First-principles data

formula, symmetry, system, expt., theory, result
PdGa, "Pm-3m, No. 221", -, -, DFT (LDA), calculated band gap 0.00 eV
RuNiF6, "R-3, No. 148", cell parameters taken from FeNiF6, -, DFT-r2SCAN, mean distance to the nearest neighbour 1.932 Å; mean distance from the Ru site to its 6 nearest neighbours 1.927 Å
SnPt2S2Se4, "P3m1, No. 156", "uniaxial ε_[1-100] = +2.4%, ε_⊥ = 0", -, vdW-DF, density of states within about 0.2 eV of the Fermi level 0.113 states/eV per atom
β-FeSi2, -, -, "smallest direct gap = 0.87 eV (β, single crystal, 300 K, p-type, from fit to temperature dependence, optical absorption), hole mass = 0.9 m_e (multi-band fit to Udono's measured conductivity)", DFT-HSE06, calculated smallest direct gap 1.753 eV; hole mass (harmonic mean over directions) 0.263 m_e